{"compound": "NOClF4", "space_group": "I4cm, #108", "system": "at 1.5 GPa", "method": "HSE06+D3", "calculated bandgap energy [eV]": 3.79}
{"compound": "B4P3Sb", "space_group": "Amm2", "method": "AM05", "calculated bandgap energy [eV]": 0.39}
{"compound": "AgIn2AsSe2", "space_group": "I-4m2", "method": "HSE12s", "calculated bandgap energy [eV]": 0.67}
{"compound": "titanium zirconium carbide (Ti2ZrC)", "space_group": "P6_3/mmc, #194", "method": "PBEsol", "atomic volume [Å³/atom]": 15.1}
{"compound": "AuGaSiSe4", "space_group": "I-4, #82", "method": "r2SCAN", "ΔH_f [eV atom⁻¹]": -0.44}
{"compound": "SnGeSeTe", "space_group": "R3m, #160", "system": "at 0.5 GPa", "method": "DD-r2SCANH", "calculated bandgap energy [eV]": 0.62}
{"compound": "MgNb2Ti", "space_group": "P4/mmm", "system": "on the lattice of MgZr2Ti", "method": "LAK", "calculated bandgap energy [eV]": 0.00}
{"compound": "Fr2CdH4", "space_group": "I4/mmm", "method": "PBEsol+SOC", "calculated bandgap energy [eV]": 1.25}
{"compound": "Zr2CO", "space_group": "R-3m, #166", "system": "+1% strain along [0001], no Poisson relaxation", "method": "HISS+SOC", "electronic density of states near the Fermi level (within about 0.2 eV) [states/eV per atom]": 0.214, "⟨v_F⟩ [10⁵ m/s]": 7.664, "total energy per atom referenced to zero strain [meV atom⁻¹]": 1.469, "axial stress under uniaxial loading (tensile positive) [GPa]": 3.743}
{"compound": "calcium bismuth zirconium oxide (CaBi2ZrO6)", "space_group": "R-3, #148", "method": "r2SCAN", "static dielectric constant": 47.3}
{"compound": "intermetallic Sr4ZnAl", "space_group": "P4/mmm, #123", "method": "PET-OMat-S (machine-learned potential)", "c44 [GPa]": 12.60, "Poisson's ratio from the Hill-averaged bulk and shear moduli": 0.219, "polycrystalline longitudinal elastic wave velocity v_l [km s⁻¹]": 3.273, "polycrystalline transverse sound velocity [km s⁻¹]": 1.964, "Debye temperature from elastic constants [K]": 192.2}
{"compound": "Ta3In", "space_group": "Pm-3n", "method": "LDA", "atomic volume [Å³/atom]": 17.7}
{"compound": "intermetallic Cu2Sn", "space_group": "Fm-3m, #225", "method": "PBEsol", "electronic density of states near the Fermi level (within about 0.2 eV) [states/eV per atom]": 0.381, "⟨v_F⟩ [10⁵ m/s]": 11.12}
{"compound": "lutetium tantalum oxide (LuTaO4)", "space_group": "Cmcm, #63", "method": "r2SCAN+D3(BJ)-ATM", "static dielectric constant": 9.1, "experiment": "LuTaO4 (M'-type fergusonite, P2/a, P2/c): static permittivity = 16.2 (ceramic, 300 K, infrared reflectivity fit)"}
{"compound": "intermetallic Au5Al3", "space_group": "P4/mmm, #123", "method": "PET-OMat-S (machine-learned potential)", "bulk modulus B_0 [GPa]": 127}
{"compound": "intermetallic FePt2", "space_group": "Immm, #71", "method": "HSE06", "remark": "doubtful: it relaxed to a cell whose proportions differ from the given one's by over 8%", "magnetization M [μB/atom]": 1.41}